First-principles data

| formula | symmetry | system | lab value | method | remark | atomic volume [Å³/atom] |
|---|---|---|---|---|---|---|
| Na3N | Pm-3m | - | volume = 26.37 Å³/atom (293 K, diffraction) | CHGNet 0.3.0 (machine-learned potential) | - | 26.0 |
| Hg4 S1 Se3 | Cc, #9 | - | - | PET-MAD-S 1.6+D3(BJ) (machine-learned potential) | - | 26.7 |
| Ag1 La1 Sr1 Zn1 | Pm, #6 | Pm-type order, 50% pairs of dissimilar atoms | - | GGA-PBEsol | - | 27.7 |
| Bi1 F1 Sr1 Zn1 | P4/nmm, #129 | (001) plane strained biaxially by +1% | - | GGA-PBEsol | - | 22.3 |
| Cu1 Hf1 Zr1 | I4mm, #107 | - | - | r2SCAN meta-GGA | - | 18.9 |
| Fe1 Ga3 Ir4 La2 | P-4m2, #115 | - | - | r2SCAN meta-GGA | not the ground state | 18.7 |
| TiNbCo5Pt | Pmm2 | - | - | GGA-PBEsol | - | 11.9 |
| Al1 Au6 La2 | P-3m1, #164 | -1.6% [0001] uniaxial strain | - | MACE-MPA-0 (machine-learned potential) | - | 22.2 |
| Al5 Hf1 Rh2 | Cm, #8 | - | - | r2SCAN meta-GGA | - | 15.6 |
| Al3 In1 La4 | C2/m, #12 | - | - | r2SCAN meta-GGA | - | 27.5 |
| antiperovskite La3InN | Pm-3m, #221 | - | volume = 26.96 Å³/atom (diffraction) | GGA-PBEsol | - | 26.0 |
| Ca1 Hf2 O6 Sr1 | Pmn21, #31 | - | - | GGA-PBEsol | - | 13.0 |
| F6 Fe1 Nb1 | Fm-3m, #225 | (311)-layered antiferromagnetic order | F6 Fe1 Nb1 (R-3): volume = 14.85 Å³/atom (diffraction) | GGA-PBEsol | - | 16.0 |
| F6 Hg1 Pt1 | R-3, #148 | +0.8% [0001] uniaxial strain | - | GGA-PBEsol | - | 14.2 |
| Au1 Mg1 Sb1 | F-43m, #216 | - | - | GGA-PBEsol | - | 22.4 |
| S1 Sc2 | P63mc, #186 | P = 3 GPa | - | GGA-PBEsol | - | 19.2 |